Simulation summary

- Nb<sub>4</sub>Pb<sub>2</sub>C<sub>3</sub> in R-3m: r²SCAN density 9.17 g/cm³, cohesive energy 6.47 eV/atom, states at Fermi level 0.299 per eV per atom
- Ca3AlGe2 in Pnma: r²SCAN density 3.12 g/cm³, energy above competing phases 40 meV/atom, cohesive energy 3.55 eV/atom, states at Fermi level 0.29 per eV per atom
- MnCoB2 in P-1, (001) surface, slab: large: RPBE adsorption energy of O by RPBE -0.22 eV
- Zn2(NH2)F3 in Amm2: r²SCAN volume 10.8 Å³ per atom
- HfZrCN in P4/mmm, (110) slab: r²SCAN work function 2.80 eV
- Cu2BeSiSe2S2 in Pc: HSE06 volume 18.3 Å³ per atom
- Sr3PdO4 in Pmmm: r²SCAN bulk modulus 104 GPa
- Cu2ReCl6 in R-3: r2SCAN+rVV10 shear modulus 12 GPa, Young's modulus 30 GPa
- K<sub>3</sub>ZnH<sub>5</sub> in I4/mcm: r²SCAN density 2.01 g/cm³, energy above competing phases -1 meV/atom, cohesive energy 2.06 eV/atom
- ZnMo<sub>2</sub>O<sub>4</sub> in C2/c, (100) slab, against: water: r2SCAN+U semilocal ionisation energy 4.66 eV, semilocal electron affinity 2.80 eV
- Cs<sub>2</sub>HfW<sub>2</sub>TeO<sub>12</sub> in C2/m: HSE06 calculated band gap 4.05 eV
- Be<sub>2</sub>GeTe<sub>4</sub> in I-4, (112) slab: r2SCAN+rVV10 surface energy 0.47 J/m²
- NiAs-type TiSb in P63/mmc: r²SCAN formation energy -0.57 eV per atom; vs measured: formation enthalpy -126.6 kJ/mol (powder, 298 K, high-temperature direct synthesis calorimetry)
- TiTaVIr3Ge2Bi in Cm: r²SCAN bulk modulus 182 GPa
- VW<sub>4</sub>Pb in P4/nmm: r²SCAN magnetic moment 0.00 μB per atom
- Hf23Sn12 in P-62m, no spin: r²SCAN volume 21.7 Å³ per atom
- Ti<sub>8</sub>MoC<sub>6</sub>Sb<sub>2</sub> in Cm: GGA-PBEsol magnetic moment 0.00 μB per atom
- ordered Mg<sub>0.25</sub>Hg<sub>0.75</sub>S in I-42m: r2SCAN+rVV10 magnetic moment 0.00 μB per atom
- LiMgRhSn in F-43m: HSE06 calculated band gap 0.00 eV
- Cs<sub>2</sub>Na<sub>10</sub>Pt<sub>13</sub>Cu<sub>10</sub> in C2/m: GGA-PBEsol volume 18.9 Å³ per atom
- WC-type NbN in P-6m2: GGA-PBEsol density 8.33 g/cm³, energy above competing phases -90 meV/atom, states at Fermi level 0.11 per eV per atom; vs measured: NbN (phase not stated): density 8.4 g/cm³ (298 K)
- LaNi<sub>2</sub>Ru<sub>3</sub> in P6/mmm: r²SCAN (remark: the magnetic order is undecided) magnetic moment 0.18 μB per atom
- ScTa<sub>2</sub>N in I4/mmm: r²SCAN magnetic moment 0.00 μB per atom
- Cs<sub>3</sub>(CO<sub>3</sub>)Cl in R-3c: r2SCAN+rVV10 formation energy -1.98 eV per atom
- Ga2SiO5 in Pnma: r²SCAN density 4.57 g/cm³, energy above competing phases 18 meV/atom, cohesive energy 5.49 eV/atom
- Rb<sub>4</sub>BaCaH<sub>8</sub> in Pmna, (011) slab: r²SCAN surface energy 0.23 J/m²
- Ti<sub>3</sub>Ni<sub>2</sub>Si<sub>3</sub> in Cmcm, (131) slab, non-spin-polarized: r²SCAN surface energy 2.05 J/m²
- SrCaAlTaO<sub>6</sub> in F-43m: r²SCAN density 6.21 g/cm³, cohesive energy 6.59 eV/atom
- Fe<sub>2</sub>Si<sub>2</sub>O<sub>7</sub> in C2/m: r2SCAN+U volume 10.7 Å³ per atom
- InZr3N5 in Cmcm: r²SCAN formation energy -1.33 eV per atom
- Cu3Se2 in Imma, (112) surface: r²SCAN surface energy 0.43 J/m²
- Lu<sub>3</sub>Ni<sub>25</sub> in P3m1: r²SCAN bulk modulus 175 GPa